DFT results

## C2 Si1 Ti1 (P6₃mc, no. 186)
GGA-PBEsol results
volume: 12 Å3/atom

## LiLaZrTiO6 (P2/m)
PBE+U results
remark: doubtful
electron band mass: 0.82 mₑ

## GaAl7P8 (Pm)
r²SCAN results
remark: without LO-TO splitting
top zone-centre optical mode: 439 cm-1

## HgTe (F-43m)
GGA-PBEsol results
volume: 35 Å3/atom
expt.: volume 33.85 Å³/atom (diffraction)

## Ge8 Si7 Sn1 (P4̄m2, no. 115), under 6 GPa
GGA-PBE results
volume: 21 Å3/atom

## Al3 B4 N7 (Cm, no. 8), under 8 GPa
GLLB-SC results
directional harmonic mean hole mass ⟨1/mh*⟩⁻¹: 1.141 mₑ

## PbSi2C3 (P3m1)
LAK results
calculated band gap: 1.0 eV

## niobium monophosphide (I4₁md, no. 109)
vdW-DF2 results
remark: doubtful: it includes the strain energy of another functional's geometry
formation energy per atom: -0.8 eV per atom

## As1 Nb1 S4, nanosheet
r²SCAN results
near-Fermi-level density of states (DOS, window half-width ≈ 0.2 eV): 0.113 states/eV per atom

## L10 NiCu, (001) plane strained biaxially by -2.4%
LDA results
average vF: 3.269 10⁵ m/s
strain-induced change in total energy: 9.703 meV per atom
direction-averaged in-plane stress σip (positive for tension): -6.884 GPa

## Hf2S2TeSe (P3m1)
HSE06 results
calculated band gap: 0.0 eV

## silver monoiodide (F4̄3m, no. 216)
PBE+D3(BJ) results
calculated smallest valence-to-conduction band gap at the same k-point: 1.342 eV
expt.: band gap 2.85 eV (γ)

## bcc caesium
GGA-PBEsol results
volume: 109 Å3/atom
expt.: volume 110.45 Å³/atom (5 K, diffraction)

## Si3 Sn1 (P3̄m1, no. 164)
PBE0 results
calculated smallest valence-to-conduction band gap at the same k-point: 1.292 eV

## cubic caesium lead bromide, under 0.5 GPa
GGA-PBEsol results
calculated band gap: 1.6 eV

## bismuth oxyselenide (I4/mmm, no. 139)
GGA-PBE results
remark: without LO-TO splitting
top zone-centre optical mode: 417 cm-1

## As1 Pb1 Rh4 (R3̄m, no. 166)
GGA-PBE results
calculated band gap: 0.0 eV

## V6CN2 (P312), on the lattice of Ta6CN2
vdW-DF-cx results
near-Fermi-level density of states (DOS, window half-width ≈ 0.2 eV): 0.758 states/eV per atom

## Cd2 Hg2 Se1 Te3 (R3m, no. 160)
r²SCAN results
unit cell dimension a: 4.582 Å
cell length c: 44.67 Å
theoretical density: 6.673 g/cm³
⟨dNN⟩: 2.772 Å
minimum first-shell distance around Te: 2.823 Å
longest Te bond length in the first coordination shell: 2.845 Å

## Al1 Ba4 Ga3 H4 Si4 (P3m1, no. 156)
MACE-MPA-0 (machine-learned potential) results
volume: 21 Å3/atom

## Zr2HF (P-4m2), at 6 GPa
r²SCAN results
near-Fermi-level density of states (DOS, window half-width ≈ 0.2 eV): 0.407 states/eV per atom
average vF: 3.563 10⁵ m/s

## Pt2 S2 Se3 Sn1 Te1, nanosheet
r²SCAN results
remark: doubtful
conduction band minimum below the vacuum level: 4.8 eV

## ScAl2N3 (Cm)
HSEsol results
calculated smallest valence-to-conduction band gap at the same k-point: 4.763 eV

## Er1 Mn1 Si1 (Pnma, no. 62)
GGA-PBE results
volume: 18 Å3/atom